| compound | space group | system | method | remark | result | experimental value |
|---|---|---|---|---|---|---|
| HfMo2N3 | P63/mmc, #194 | +3% biaxial strain in the (11-20) plane | DFT (r2SCAN) | - | unit-cell edge length c 17.72 Å; ρ_calc 10.38 g/cc; avg. NN distance r_NN 2.233 Å; minimum first-shell coordination distance d_min of Hf 2.279 Å; maximum first-shell bond length around hafnium 2.298 Å; relative change in the (11-20) interplanar spacing -1.972 % | - |
| Cd2Zn2Se3Te | Pm | - | PET-OMAD-S (machine-learned potential) | - | bulk modulus B_0 52 GPa | - |
| ordered In0.125Ga0.75Al0.125N | P-42m, #111 | +2.4% biaxial strain in the (001) plane | DFT-PBEsol | - | strain energy 9.366 meV atom⁻¹; mean biaxial stress (tension positive) 5.155 GPa | - |
| rhombohedral germanium telluride | - | -1.2% uniaxial strain along [0001] | DFT-PBE | without LO-TO splitting | top zone-centre optical mode 156 cm⁻¹ | unstrained GeTe (rhombohedral ferroelectric, R3m): highest zone-centre phonon 127 cm⁻¹ (Raman scattering) |
| Ge2Ni3RuSi2 | Pm, #6 | - | DFT-PBE | - | volume 13.4 Å3/atom | - |
| MnRuSn2Zn3 | Pnma, #62 | - | DFT-PBE | - | calculated E_g sampled on the k-grid (possibly larger than the full-zone gap, set to 0 when less than 0.1 eV) 0.00 eV | - |
| ordered In0.5Al0.5P0.5As0.5 | Pmm2, #25 | +3% shear strain between [100] and [001] | DFT-PBEsol | - | lowest q = 0 optical phonon frequency ν_opt (minus sign if imaginary) 76.51 cm⁻¹ | - |
| SSn3Te2 | P-3m1, #164 | P-3m1 order with 33% unlike pairs | DFT (r2SCAN) | - | calculated E_g 0.00 eV | - |
| wurtzite aluminum antimonide | P63mc, #186 | +1.5% biaxial strain in the (0001) plane | GW (G0W0 from LDA) | - | calculated minimum direct band gap 1.082 eV | unstrained AlSb (F-43m): smallest direct gap 2.22 eV (300 K) |
| AlAs6Ga5 | Pmm2, #25 | - | DFT-PBEsol | - | m_h* (harmonic average over directions) 0.096 mₑ | - |
| MoS6W2 | P3m1, #156 | - | r2SCAN+D3(BJ) | - | a-axis lattice constant 3.170 Å; unit-cell edge length c 18.55 Å; ρ_calc 6.750 g/cc; avg. NN distance r_NN 2.403 Å; minimum first-shell coordination distance d_min of S 2.400 Å; maximum first-shell bond length around sulfur 2.405 Å | - |
| Al3N5Y2 | R-3m, #166 | - | DFT-PBEsol | - | m_h* (harmonic average over directions) 0.431 mₑ | - |
| LiPO2H2 | C2/m | - | MACE-MPA-0+D3(BJ) (machine-learned potential) | doubtful: it relaxed to a cell whose proportions differ from the given one's by over 8% | volume 13.0 Å3/atom | volume 12.86 Å³/atom (293 K, diffraction) |
| HfNTi | Cmmm, #65 | - | DFT-PBEsol | - | electronic DOS in a window of about ±0.2 eV centered on the Fermi energy 0.459 states/eV per atom | - |
| ordered Ge0.5Si0.5O2 | Cmmm, #65 | -0.5% biaxial strain in the (100) plane | HSE06@PBE | - | calculated minimum direct band gap 4.777 eV | - |
| WTiSi2 | Pmc21 | -1% uniaxial strain along [001] | MACE-MPA-0 (machine-learned potential) | doubtful: it relaxed to a cell whose proportions differ from the given one's by over 8% | strain energy 0.544 meV atom⁻¹; σ_uniaxial (tensile > 0) -1.239 GPa | - |